Formula	Space group	System	experiment	Method	Calculated band gap [eV]
Bi2OS2	#129	+2% biaxial strain in the (001) plane	unstrained Bi2OS2 (tetragonal layered, CeOBiS2 type, P4/nmm): band gap = 0.99 eV (powder, diffuse reflectance)	DSH+SOC	0.66
Cd2Br3Cl3	#5	at 1.5 GPa	-	HSE06	3.58
Sn2AlGeC3N	#6	-	-	HISS	3.04
AlRuTa	#74	-	-	HSEsol	0.00